Computed values

Within PET-OMat-S (machine-learned potential), TiReAs2 (space group Pmc21) (remark: without LO-TO splitting) is found to have a highest Γ-point phonon frequency of 325 cm-1. Within GGA-PBEsol, Nb2AuC (niobium gold carbide) (space group No. 194) (under biaxial strain of +3% in the (11-20) plane) is found to have a density of states within about 0.2 eV of the Fermi energy of 0.516 states/eV per atom, a strain-induced change in total energy of 26.77 meV/atom and an average in-plane normal stress (+ tensile, − compressive) of 9.736 GPa. Within mBJ, Ag4Zn2TiGeTe8 (space group C2) is found to have a calculated bandgap of 1.02 eV. Y5O7 (yttrium oxide) (space group No. 12) (uniaxial [010] strain of +4.5%) was studied in r2SCAN meta-GGA, where its density of states within about 0.4 eV of the Fermi energy equals 0.168 states/eV per atom, its strain-induced change in total energy equals 20.25 meV/atom and its uniaxial tensile stress (negative in compression) equals 10.33 GPa. Measurements on Co2B (I4/mcm) at ambient pressure find an ordered moment of 0.81 μB (single crystal, for Co, magnetometry). Within GGA-PBEsol, Co2B (cobalt boride) (space group No. 140) (pressurized to 7.5 GPa) is found to have a density of states within about 0.2 eV of the Fermi energy of 1.040 states/eV per atom, a degree of spin polarisation around E_F of -48.04 % and a largest atomic spin magnetic moment of 0.886 Bohr magnetons. AgMn2GaTe4 (space group I-42m) was studied in GGA-PBEsol (remark: not the ground state), where its formation energy equals -0.06 eV atom⁻¹. ZrRuSi (zirconium ruthenium silicide) (space group No. 11) was studied in r2SCAN+SOC (remark: doubtful: it includes the strain energy of another functional's geometry), where its formation energy equals -0.94 eV atom⁻¹. ZrNi3Si2 (space group C2/m) was studied in HSE06 hybrid DFT, where its density of states within about 0.4 eV of the Fermi energy equals 0.384 states/eV per atom. Within HSE06+D3, C8H6N2O2S4 (space group P-1) (at 2 GPa) is found to have a maximum first-shell S–neighbour separation r_max of 1.736 Å and a change in cell volume of -11.61 %. Experimentally, Lu2V2O7 (Fd-3m) at ambient pressure has an ordered moment of 0.95 μB (powder, for V, 5 K, SQUID saturation moment per V). Within HSE06 hybrid DFT, pyrochlore Lu2V2O7 (space group Fd-3m) (at 2 GPa) is found to have a largest atomic spin magnetic moment of 1.000 Bohr magnetons. In experiments on CrI2 (Cmc21), the ordered moment is 2.95 μB (for Cr, 8 K, time-of-flight neutron powder diffraction). orthorhombic CrI2 was studied in DFT-LDA, where its largest atomic spin magnetic moment equals 3.612 Bohr magnetons. Sb6TeO12 (space group No. 148) was studied in HLE16, where its orientationally averaged electronic relative permittivity ε_r,∞ equals 3.783, its directionally averaged long-wavelength refractive index equals 1.945 and its birefringence Δn (n_e − n_o) equals 0.278. K2PdS2 (space group Pbam) was studied in GGA-PBEsol, where its harmonic average of the effective mass of holes over crystal directions equals 1.260 m0, its G_H equals 16.34 GPa, its E_Hill equals 42.52 GPa, its E − E(Immm) equals 25.81 meV/atom and its Voigt-Reuss-Hill Poisson ratio ν_VRH equals 0.301. Within GGA-PBEsol, Ta2VW3 intermetallic (space group No. 123) is found to have a density of states within about 0.2 eV of the Fermi energy of 0.763 states/eV per atom. Within LAK, monoclinic Cr5Te8 is found to have a density of states within about 0.4 eV of the Fermi energy of 0.307 states/eV per atom, a degree of spin polarisation around E_F of 50.58 % and a largest atomic spin magnetic moment of 3.378 Bohr magnetons. Within MS2, SrCrPO2 (space group No. 123) (pressurized to 4 GPa) is found to have a V/N of 13.6 A^3/atom.